Computed values

With HSE03, we obtain for K2GeF6 (P-3) a calculated widest band gap in the vicinity of the Fermi level of 8.328 eV and a calculated gap between the highest occupied and lowest unoccupied levels of 8.328 eV. Calculations on a neutral arsenic antisite on the thallium site (next to 1 As and 3 P) in Tl3Al3P3SbAs2 (P31m) (36-atom host supercell) with HSEsol yield a calculated widest band gap in the vicinity of the Fermi level of 0.832 eV and a calculated gap between the highest occupied and lowest unoccupied levels of 0.832 eV. Calculations on chalcopyrite AgGaSe2 with GGA-PBEsol yield a volume of 24.5 Å^3/atom. As measured, AgGaSe2 (I-42d) has a volume of 24.42 Å³/atom (diffraction). Calculations on neutral carbon in an interstitial position in Fe3N (P6_322) (24-atom host supercell) with LAK yield a DOS near E_F (about ±0.4 eV) of 0.671 states/eV per atom, a spin polarization near the Fermi level of -17.20 %, a total magnetic moment per cell of 43.35 μ_B and a largest on-site spin moment of 2.695 μ_B. Calculations on In2Al2GaAs4Sb (Cm) with r²SCAN yield a calculated band gap E_g of 0.84 eV. Calculations on Li2SnF6 (P-31m) with PET-MAD-S 1.6 (machine-learned potential) yield a formation enthalpy of -3.01 eV atom⁻¹. Calculations on a sheet of 2H-WTe2 (number of layers: 3) with rVV10 yield an ionization potential (IP) of 4.77 eV. Calculations on a sheet of TaS2 with LDA yield an a of 3.308 Å and a thickness between the outermost atoms of 3.059 Å. Calculations on a (100) film of LiAl3 (about 10 Å thick, with In for the outermost Al) with PW91 yield a calculated band gap E_g of 0.00 eV. Calculations on a sheet of ordered In0.5Ga0.5S0.5Se0.5 (R3m) (1-layer slab) with PBE+D3(BJ) yield an ionization potential (IP) of 5.83 eV. With GGA-PBE, we obtain for KP2 (Fd-3m) a volume of 20.5 Å^3/atom. Calculations on the (11-20) surface of Zn2SSe (P3m1) (5.9 Å film) with LDA yield a γ_surf of 0.55 J/m².